Calculated properties

According to revTPSS, cubanite (CuFe2S3) has a spin magnetic moment of Fe of 2.89 μ_B. In the lab, it shows an ordered moment of 3.2 μB (orthorhombic cubanite, single crystal, for Fe, neutron diffraction). At the an optimally tuned hybrid level, alpha-Dy2S3 (based on the r2SCAN crystal structure) (remark: 4f levels left out) shows a calculated E_g^dir of 1.86 eV. In the lab, it shows a band gap of 1.77 eV (orthorhombic).